Computed values

- TiHf2Se6 in P-3m1, trigonal: HSE06+D3(BJ) (remark: without LO-TO splitting) highest phonon wavenumber at q = 0 (without LO–TO splitting) 311 cm⁻¹
- AlMnSi in I4mm, tetragonal: DFT (PBEsol) polycrystalline shear modulus in the Voigt-Reuss-Hill approximation 144.6 GPa, Young's modulus (Voigt–Reuss–Hill average) 343.0 GPa, c11 333.2 GPa, c12 109.0 GPa, c13 116.4 GPa
- ZrO2 in Pbca: hybrid DFT (HSE06) theoretical smallest valence-to-conduction band gap at the same k-point 5.466 eV; vs observed: ZrO2 (monoclinic, P21/c): smallest direct gap 5.3 eV (electron energy loss spectroscopy)
- AlAu3In3As7 in R3m, rhombohedral: MACE-MPA-0 (machine-learned potential) c44 10.12 GPa, Poisson's ratio from the Hill-averaged bulk and shear moduli 0.386, vL (polycrystal) 3.416 km/s, speed of sound (shear waves, polycrystal) 1.472 km/s, θD from elastic constants 165.2 K
- Al3CoTi2 in R-3m, rhombohedral, at a pressure of 2 GPa: DFT (PBEsol) lowest Γ-point phonon frequency excluding acoustic modes (imaginary reported as negative) 107.5 cm⁻¹
- Rh3AsP in I212121: PET-OMat-S (machine-learned potential) lowest Γ-point phonon frequency excluding acoustic modes (imaginary reported as negative) -55.49 cm⁻¹
- BaSrSe2O6 in R-3, +1.5% uniaxial strain along [1-100], other dimensions held: MACE-MPA-0 (machine-learned potential) E_strain 1.113 meV/atom, uniaxial normal stress (compression negative) 1.254 GPa
- GaIn4As3Sb2 in R3m, rhombohedral, (11-20) biaxial strain, ε = +1%: DFT (PBEsol) cell volume per atom 30.0 Å3/atom